Simulation summary

Task: estimate the GGA-PBEsol result for NbFe3 (Pm-3m) (on the lattice of VFe3).
Answer: elastic constant C12 319.7 GPa, elastic constant C44 200.3 GPa, largest spin moment on one atom 0.815 μB, Poisson's ratio (Hill average) 0.335, longitudinal speed of sound in a polycrystal 7.436 km/s and transverse speed of sound in a polycrystal 3.705 km/s

Task: estimate the GGA-PBEsol result for NbMn2Fe (P4/mmm).
Answer: elastic constant C12 182.9 GPa, elastic constant C13 170.2 GPa, elastic constant C33 370.3 GPa, elastic constant C44 74.19 GPa, largest spin moment on one atom 2.057 μB and magnetocrystalline anisotropy (positive for an easy axis) -0.106 meV/atom

Q: What does GGA-PBEsol give for SrCrO2 (P4/mmm) (on the lattice of SrCuO2)?
A: The elastic constant C12 is 147.2 GPa, the elastic constant C13 is 72.29 GPa, the elastic constant C33 is 134.9 GPa, the elastic constant C44 is 74.48 GPa, the largest spin moment on one atom is 2.544 μB and the Poisson's ratio (Hill average) is 0.259.

Task: estimate the GGA-PBEsol result for Al2NiCr (P4/mmm).
Answer: elastic constant C12 110.5 GPa, elastic constant C13 130.3 GPa, elastic constant C33 203.8 GPa, elastic constant C44 127.9 GPa, largest spin moment on one atom 1.933 μB and Poisson's ratio (Hill average) 0.275

Task: estimate the LDA result for Au3Cr (Pm-3m).
Answer: elastic constant C12 165.7 GPa, elastic constant C44 37.26 GPa, largest spin moment on one atom 3.740 μB, magnetocrystalline anisotropy (positive for an easy axis) 0.000 meV/atom, magnetocrystalline anisotropy per volume (positive for an easy axis) 0.000 MJ/m³ and orbital moment of the most magnetic element -0.018 μB

Task: estimate the GAM result for ZnPtCoTi (F-43m) (on the lattice of TiCoNiZn).
Answer: elastic constant C12 215.7 GPa, elastic constant C44 153.8 GPa, largest spin moment on one atom 1.050 μB, Poisson's ratio (Hill average) 0.330, longitudinal speed of sound in a polycrystal 5.534 km/s and transverse speed of sound in a polycrystal 2.787 km/s

Task: estimate the GGA-PBEsol result for AuCu3-type In3U (remark: not the ground state).
Answer: elastic constant C12 56.84 GPa, elastic constant C44 55.38 GPa, largest spin moment on one atom 2.244 μB, Poisson's ratio (Hill average) 0.260, longitudinal speed of sound in a polycrystal 3.689 km/s and transverse speed of sound in a polycrystal 2.101 km/s
Experiment gives In3U (Pm-3m) an ordered moment of 1 μB (AuCu3 type, for U, neutron diffraction or Mössbauer).

Q: What does optB88-vdW give for rock-salt SrO (Fm-3m) (remark: doubtful)?
A: The elastic constant C12 is 46.03 GPa, the Poisson's ratio (Hill average) is 0.228 and the longitudinal speed of sound in a polycrystal is 5.983 km/s.
As measured, it has a C12 of 43.5 GPa (cubic, single crystal, 300 K), a Poisson's ratio of 0.235 (isotropic average of measured elastic constants) and a longitudinal speed of sound of 5.674 km/s (rock salt, single crystal, 300 K, Hill average from single-crystal constants, ultrasonic pulse).

Task: estimate the r²SCAN result for In2Mn (P4/mmm).
Answer: elastic constant C12 2.42 GPa, elastic constant C13 34.70 GPa, elastic constant C44 35.32 GPa, largest spin moment on one atom 3.664 μB, longitudinal speed of sound in a polycrystal 3.627 km/s and transverse speed of sound in a polycrystal 2.141 km/s

Q: What does r²SCAN give for HgNi2Co (P4/mmm) (on the lattice of CoNi2Zn)?
A: The elastic constant C12 is 233.9 GPa, the elastic constant C13 is 297.1 GPa, the elastic constant C33 is 393.4 GPa, the elastic constant C44 is 130.1 GPa, the largest spin moment on one atom is 1.928 μB and the Poisson's ratio (Hill average) is 0.362.

Q: What does GGA-PBEsol give for B2 TiCu?
A: The elastic constant C12 is 128.1 GPa, the elastic constant C44 is 69.95 GPa, the largest spin moment on one atom is 0.580 μB, the Poisson's ratio (Hill average) is 0.363, the longitudinal speed of sound in a polycrystal is 5.498 km/s and the transverse speed of sound in a polycrystal is 2.551 km/s.
As measured, TiCu (amorphous) has a Poisson's ratio of 0.36 (293 K).

Q: What does r²SCAN give for BiCoRh2 (I4/mmm)?
A: The elastic constant C12 is 125.7 GPa, the elastic constant C13 is 145.3 GPa, the elastic constant C33 is 255.4 GPa, the elastic constant C44 is 59.44 GPa, the largest spin moment on one atom is 2.037 μB and the orbital moment of the most magnetic element is 0.091 μB.